{"formula": "BaIrGa4", "sg": "Pmma", "xc": "r²SCAN", "volume per atom [Å³/atom]": 21.2}
{"formula": "YPd3", "sg": "P6_3/mmc", "xc": "r²SCAN", "volume per atom [Å³/atom]": 17.3, "experiment": "YPd3 (Pm-3m): volume = 16.74 Å³/atom (diffraction)"}
{"formula": "CsAuF4", "sg": "Immm", "xc": "r²SCAN", "volume per atom [Å³/atom]": 18.9}
{"formula": "CdVF6", "sg": "P-1", "xc": "r2SCAN+U", "volume per atom [Å³/atom]": 13.7}
{"formula": "NaNiTc2O8", "sg": "C2/m", "xc": "r2SCAN+U", "volume per atom [Å³/atom]": 14.3}
{"formula": "Rh2InGa", "sg": "P4/mmm", "xc": "r²SCAN", "volume per atom [Å³/atom]": 15.0}
{"formula": "TaNb6W", "sg": "Amm2", "xc": "r²SCAN", "volume per atom [Å³/atom]": 17.7}
{"formula": "Na3Tl3NiBr8", "sg": "R-3m", "xc": "r2SCAN+U+rVV10", "volume per atom [Å³/atom]": 31.1}
{"formula": "SrCo2P2N", "sg": "I4/mmm", "xc": "r²SCAN", "volume per atom [Å³/atom]": 13.4}
{"formula": "CoSnTeO6", "sg": "P-31c", "xc": "r2SCAN+U", "volume per atom [Å³/atom]": 11.7}
{"formula": "Sr6Ir(CN2)2N3", "sg": "P2_12_12", "xc": "r²SCAN", "volume per atom [Å³/atom]": 17.6}
{"formula": "CoRhP", "sg": "F-43m", "xc": "r²SCAN", "volume per atom [Å³/atom]": 12.6}
{"formula": "CeY2I6", "sg": "C2/m", "xc": "r2SCAN+rVV10", "volume per atom [Å³/atom]": 37.6}
{"formula": "ScPtZn4", "sg": "P6/mmm", "xc": "r²SCAN", "volume per atom [Å³/atom]": 15.2}
{"formula": "CaCuPdF6", "sg": "P4_2nm", "xc": "r²SCAN", "volume per atom [Å³/atom]": 13.6}
{"formula": "WRh3Al2", "sg": "P4/mmm", "xc": "r²SCAN", "volume per atom [Å³/atom]": 13.6}